| Compound | Symmetry | Case | Theory | Remark | Result | experimental value |
|---|---|---|---|---|---|---|
| Lu4SiGeS2 | Cmmm | - | PET-MAD-S 1.6 (machine-learned potential) | - | Voigt–Reuss–Hill shear modulus 58.02 GPa; Hill-averaged Young's modulus 142.3 GPa; Poisson's ratio (Voigt–Reuss–Hill average) 0.226; vL (polycrystal) 4.411 km/s; transverse sound velocity vt of the polycrystalline aggregate 2.624 km/s; Debye temperature (elastic) 312.0 K | - |
| C4H4I2ZnN2 | Imma, orthorhombic | at 1.5 GPa | sX-LDA | - | calculated band gap 2.21 eV | - |
| CaPtO3 | P63mc | - | r2SCAN+rVV10 | - | calculated band gap 2.27 eV | - |
| Ta3W2Mo3 | Imm2, orthorhombic | - | r²SCAN | - | density of states N(E) averaged over approximately EF ± 0.2 eV 0.518 states/eV per atom | - |
| ordered Zr0.25Ti0.75Se3 | Cm, monoclinic | +1% uniaxial strain along [100], other dimensions held | GFN1-xTB (tight binding) | doubtful | density of states N(E) averaged over approximately EF ± 0.4 eV 0.611 states/eV per atom; energy relative to the unstrained structure 1.426 meV atom⁻¹; tension-positive uniaxial stress 2.196 GPa | - |
| C2N2S | Cmce | - | optB86b-vdW | - | calculated band gap 3.84 eV | - |
| Mg3Nb2Se8 | C2/m, monoclinic | - | HSE06 | - | atomic volume 25.5 Å³ per atom | - |
| Cu4ZrS4 | I-42m, tetragonal | - | SevenNet-0 (machine-learned potential) | - | c44 26.11 GPa; Poisson's ratio (Voigt–Reuss–Hill average) 0.351; vL (polycrystal) 4.927 km/s; transverse sound velocity vt of the polycrystalline aggregate 2.359 km/s; Debye temperature (elastic) 296.4 K | - |
| ZrNbSi2 | P-6m2, hexagonal | at 5 GPa | MACE-MPA-0 (machine-learned potential) | - | atomic volume 17.3 Å³ per atom | - |
| ordered WTe0.25S1.75 | R3m, rhombohedral | - | GFN1-xTB (tight binding) | doubtful: it relaxed to a cell whose proportions differ from the given one's by over 8% | calculated Eg^dir 1.915 eV | - |
| Ag2AuCu5 | Amm2, orthorhombic | - | r²SCAN | - | atomic volume 13.7 Å³ per atom | - |
| HgIn4Sb4Se | R3m | - | LDA | doubtful: it includes the strain energy of another functional's geometry | heat of formation -0.11 eV per atom | - |
| Co2Ni3 | I4/mmm, tetragonal | - | PET-OMat-S (machine-learned potential) | - | c44 133.9 GPa; Poisson's ratio (Voigt–Reuss–Hill average) 0.285; vL (polycrystal) 5.978 km/s; transverse sound velocity vt of the polycrystalline aggregate 3.276 km/s; Debye temperature (elastic) 492.0 K | - |
| ordered Ba0.5Sr0.5MgSi | P4mm, tetragonal | -2.4% uniaxial strain along [100] | BEEF-vdW | - | density of states N(E) averaged over approximately EF ± 0.2 eV 0.084 states/eV per atom; energy relative to the unstrained structure 3.784 meV atom⁻¹; tension-positive uniaxial stress -1.865 GPa | - |
| ordered InCuHfSe2.5S0.5 | Pm, monoclinic | +3% uniaxial strain along [100], other dimensions held | MACE-MPA-0 (machine-learned potential) | - | energy relative to the unstrained structure 2.407 meV atom⁻¹; tension-positive uniaxial stress 0.992 GPa | - |
| ZrSeTe | I212121, orthorhombic | - | HSE06 | - | calculated Eg^dir 2.115 eV; median optical transition energy E_med 4.676 eV | - |
| TlGaSSe | P63mc | +1.2% uniaxial strain along [11-20] | HSE06+D3 | - | calculated Eg^dir 0.920 eV; energy relative to the unstrained structure 0.771 meV atom⁻¹; tension-positive uniaxial stress 0.823 GPa | - |
| Au7Ni2In2 | C2/m | - | r²SCAN | - | mean bond length between the Ni site and its 11 nearest neighbours 2.917 Å | - |
| CaLiSeF | P4/nmm | - | r²SCAN | - | heat of formation -2.70 eV per atom | - |
| FeCo4Ni | P6/mmm, hexagonal | on the lattice of FeCo4Pt | HSE06 | - | total magnetic moment per atom 1.93 μB per atom | - |
| ordered Na0.5Li0.5VSe1.5S0.5 | C2/m, monoclinic | -1.5% biaxial strain in the (001) plane | MACE-MPA-0 (machine-learned potential) | - | energy relative to the unstrained structure 2.665 meV atom⁻¹; mean in-plane stress σ∥ (positive = tensile) -1.573 GPa | - |
| SmCoGe | P4/nmm | - | PET-OMat-S (machine-learned potential) | - | atomic volume 19.3 Å³ per atom | - |
| copper aluminum diselenide | R3m, rhombohedral | - | r²SCAN | - | atomic volume 21.8 Å³ per atom | CuAlSe2 (I-42d): volume 21.54 Å³/atom (diffraction) |
| Fe3Co3Cu4 | P3m1, trigonal | - | MACE-MPA-0 (machine-learned potential) | without LO-TO splitting | top zone-centre optical mode 235 1/cm | - |